Calculated properties

Within PET-OMAD-S (machine-learned potential), SnSi3 (P-3m1) is found to have a volume per atom of 23.3 Å³ per atom.

Ge3Sn (P-3m1) (+1.6% biaxial strain in the (0001) plane) was studied in PBEsol, where its volume per atom equals 26.3 Å³ per atom.

Within AM05, B2 ZrRu (Pm-3m) is found to have a volume per atom of 16.8 Å³ per atom. In the lab, it shows a volume of 17.16 Å³/atom (diffraction).

Within MACE-MPA-0 (machine-learned potential), kieserite-type H2CoSeO5 is found to have a volume per atom of 11.2 Å³ per atom.

Al4P3As (R3m) was studied in GFN1-xTB (tight binding), where its volume per atom equals 21.5 Å³ per atom.

Within MACE-MPA-0 (machine-learned potential), 24R-SiC (-0.75% biaxial strain in the (0001) plane) is found to have a volume per atom of 10.4 Å³ per atom. Measurements on unstrained SiC (24-layer polytype, R3m) find a volume of 10.37 Å³/atom (diffraction).

Ag2La2Si3O10 (I4/mmm) was studied in r²SCAN, where its volume per atom equals 11.1 Å³ per atom.

Within PET-OMAD-S (machine-learned potential), ordered Ge0.75Si0.25O2 (Cmmm) (+1% biaxial strain in the (001) plane) is found to have a volume per atom of 9.1 Å³ per atom.

Within PBE, TiCo6Ge6 (P6/mmm) (+1% biaxial strain in the (11-20) plane) is found to have a volume per atom of 13.3 Å³ per atom.

Within GFN1-xTB (tight binding), W2Mo2S3Se5 (Pm) is found to have a volume per atom of 18.5 Å³ per atom.

Sn2Si6C7Ge (P3m1) (+2.4% biaxial strain in the (0001) plane) was studied in GFN1-xTB (tight binding), where its volume per atom equals 13.3 Å³ per atom.

La5YO9 (Cm) (-2.4% biaxial strain in the (010) plane) was studied in PBEsol, where its volume per atom equals 15.1 Å³ per atom.

FePd (R-3m) was studied in PBEsol, where its volume per atom equals 13.3 Å³ per atom.

ordered Sr0.5Ba0.5H2 (P4/mmm) was studied in AM05, where its volume per atom equals 18.7 Å³ per atom.

Within PBE, CaCO3 (Pnma) is found to have a volume per atom of 12.9 Å³ per atom. Experiment gives CaCO3 (Pnma) a volume of 11.35 Å³/atom (diffraction).

Within PBE, CsAlH4 (I-4m2) (remark: doubtful) is found to have a volume per atom of 20.1 Å³ per atom.